DFT results

formula & space group & case & lab value & functional & remark & calculated smallest direct gap [eV] \\
\hline
KSbS2 & C2/c & (001) surface, 8.9 Å film & bulk KSbS2 (C2/c): band gap = 1.67 eV (polycrystal, 300 K, database entry flagged as not calculated) & HSE06@PBE & - & 2.169 \\
zirconium titanate (100) surface & No. 31 & film 7.8 angstroms in thickness & bulk ZrTiO4 (alloy, Pbcn): band gap = 3.65 eV (diffuse reflectance at room temperature) & hybrid DFT (HSE06) & - & 5.483 \\
Ga4AlP5 & No. 160 & - & - & HSE03 & - & 2.511 \\
zinc-blende cadmium telluride (110) surface & - & film 7.0 angstroms in thickness & bulk CdTe (F-43m): band gap = 1.5 eV (bulk) & DFT-PBE & - & 1.474 \\
InGa3Se4 & No. 8 & nanosheet, 2 layers thick & - & HSE06@PBE & - & 2.093 \\
α-SnO & P4/nmm & sheet, 4 layers & bulk SnO (P4/nmm): smallest direct gap = 2.5 eV & DFT (LDA) & - & 1.698 \\
AlBNP (11-20) surface & No. 156 & film 7.9 angstroms in thickness & - & HSE06@PBE & - & 2.453 \\
AgP2 & P21/c & (001) surface, 18.1 Å film & - & PBE+D3 & - & 0.402 \\
indium disilicate & No. 12 & - & - & PW91 & - & 3.055 \\
FeOCl-type zirconium nitride bromide & - & nanosheet, 2 layers thick & - & PBE+D3(BJ) & - & 1.832 \\
Mo2S3Se & No. 12 & - & - & HSE06@PBE & - & 1.877 \\
CdHgTe2 (11-20) surface & No. 156 & film 9.2 angstroms in thickness & - & PBE+D3(BJ) & - & 1.523 \\
CdMgSSe (11-20) surface & No. 160 & film 8.3 angstroms in thickness & - & HSE06@PBE & - & 3.018 \\
Bi2OSe2 & No. 129 & - & - & DFT-PBEsol & - & 0.750 \\
InAs & - & (110) film, about 13 Å thick, with P for the outermost As & - & DFT (LDA) & - & 0.492 \\
AlBAs2 (11-20) surface & No. 160 & film 9.3 angstroms in thickness & - & DFT-PBE & - & 0.881 \\
magnesium metavanadate (010) surface & No. 12 & film 3.5 angstroms in thickness & - & PBE+U & - & 2.648 \\
CdZnS2 (11-20) surface & No. 156 & film 5.9 angstroms in thickness & - & PBE0@PBE & - & 4.074 \\
Nb2AsP (010) surface & No. 44 & film 3.4 angstroms in thickness & - & DFT-PBEsol & doubtful: the gap is so narrow that the bands may be crossed or inverted & 0.064 \\
HfZrS4 & No. 10 & nanosheet, 2 layers thick & - & DFT (LDA) & - & 0.905 \\
SrTiNi2Sb2 (11-20) surface & No. 160 & film 8.6 angstroms in thickness & - & DFT (LDA) & doubtful: the gap is so narrow that the bands may be crossed or inverted & 0.160 \\
LiC (010) surface & No. 71 & film 21.7 angstroms in thickness & - & HSE06@PBE & - & 4.078 \\
MoSSe & No. 8 & nanosheet, 3 layers thick & - & HSE06@PBE & - & 1.855 \\
tantala (010) surface & No. 65 & film 19.7 angstroms in thickness & bulk Ta2O5 (Amm2): band gap = 4.0 eV (powder, diffuse reflectance) & DFT (r2SCAN) & - & 2.383 \\